According to HSE06, corrected for spin-orbit coupling, sillenite Bi₁₂SiO₂₀ has a calculated minimum direct band gap of 3.51 eV.
At the r2SCAN+rVV10 level, wurtzite BeO in P6₃mc (remark: without LO-TO splitting) shows a highest phonon wavenumber at q = 0 (without LO–TO splitting) of 900 cm-1. Experimentally, it has a highest zone-centre phonon of 1097 cm⁻¹ (bromellite, Raman).
According to r2SCAN+D3, defect chalcopyrite CdGa2S4 in I-4 has a lattice constant a of 5.555 Å and a c of 10.142 Å. Experimentally, it has a = 5.577, c = 10.08 Å (defect chalcopyrite, 298 K).
At the B3LYP level, CaFeSi₂O₆ hedenbergite shows a static k value of 9. In experiments on CaFeSi2O6 (C2/c), the static permittivity is 9 (hedenbergite).
At the PBEsol level, spinel MnFe₂O₄ shows a mean atomic volume of 10 Å^3/atom. Experimentally, it has a volume of 10.96 Å³/atom (diffraction).
According to rev-vdW-DF2, tetragonal RhGa₃ in P4₂/mnm has a formation energy from the elements of -0.4 eV atom⁻¹. In experiments on RhGa3 (P42/mnm), the formation enthalpy is -179.6 kJ/mol (powder, high-temperature direct synthesis calorimetry).
According to r2SCAN-L, orthorhombic Cs₂AgF₄ in Cmce has a spin moment per Ag atom of 0.54 μB.
According to HSEsol, monoclinic ZrO₂ in P2₁/c has a lattice constant a of 5.110 Å, a unit-cell parameter b of 5.180 Å, a c of 5.269 Å and an angle between the a and c axes of 99.49 °. In the lab, it shows a = 5.147, b = 5.205, c = 5.319 Å (powder XRD, on the paper's own axes).
At the MS2 level, rock-salt RbH shows a lattice constant a of 5.973 Å. Experiment gives it a = 6.04 Å (NaCl type (B1)).
At the r2SCAN with independent particles and G0W0's gap, where absorption reaches 1 per μm level, zinc-blende AlAs in F-43m (on the r2SCAN structure) (remark: by direct transitions alone, 0.78 eV above the indirect gap) shows a calculated E_g^opt of 3.23 eV. Measurements on it find a band gap of 2.15 eV (zinc blende, 300 K, indirect).
According to QSGW with the vertex, SrSeO4 in P21/c (on the r2SCAN structure) has a calculated bandgap energy of 8.3 eV.
At the PBEsol-1/2 level, rock-salt SrS in Fm3̄m (using the r2SCAN-rVV10 relaxed structure) shows a calculated minimum direct band gap of 4.61 eV. As measured, it has a smallest direct gap of 4.83 eV (NaCl structure, 2 K, at X).
According to r2SCAN+rVV10, zircon-type YCrO₄ has a mean atomic volume of 13 Å^3/atom. Experiment gives it a volume of 13.17 Å³/atom (diffraction).
At the rev-vdW-DF2 level, Bi12TiO20 in I23 shows a calculated minimum direct band gap of 2.69 eV.
According to G0W0 from r2SCAN, plus r2SCAN's shift by spin-orbit coupling, antimonselite (Sb₂Se₃) (using the r2SCAN-rVV10 relaxed structure) has a calculated bandgap energy of 1.4 eV. Measurements on it find a band gap of 1.2 eV (orthorhombic, 0 K, approximate).
At the PBE0 level, zircon-type YAsO4 in I41/amd shows a mean atomic volume of 13 Å^3/atom. When YAsO4 (I41/amd) is measured, the volume is 12.40 Å³/atom (diffraction).
According to rev-vdW-DF2, L12 PdCu₃ has a mean atomic volume of 13 Å^3/atom. Measurements on it find a volume of 12.56 Å³/atom (diffraction).
At the LDA level, CeIr2 in Fd-3m shows a net magnetic moment μ of 0.0 μ_B/atom.
At the vdW-DF2 level, orthorhombic V₂C in Pbcn shows a formation energy from the elements of -0.4 eV atom⁻¹. In the lab, V2C (phase not stated) shows a formation enthalpy of -147.5 kJ/mol (298 K).
According to optB86b-vdW, cubic CeSn₃ in Pm3̄m has a mean atomic volume of 26 Å^3/atom. When it is measured, the volume is 26.14 Å³/atom (diffraction).
According to vdW-DF3-opt2, blue vitriol (CuSO₄·5H₂O) has a formation energy from the elements of -1.1 eV atom⁻¹. As measured, CuSO4·5H2O (P-1) has a formation enthalpy of -2279.7 kJ/mol for CuSO4(H2O)5 (chalcanthite, 298 K).
At the HSE06 level, D024 HfPd₃ shows a lattice constant a of 5.620 Å and a c of 9.228 Å. Experimentally, HfPd3 (P63/mmc) has a = 5.593, c = 9.193 Å (D0_24).
According to r²SCAN, rutile ZnF₂ in P4₂/mnm has a calculated minimum direct band gap of 4.27 eV. Experimentally, it has a band gap of 7.0 eV.
According to PBEsol, AuCu3-type YPd₃ has a lattice constant a of 4.057 Å. When it is measured, a = 4.068 Å (diffraction).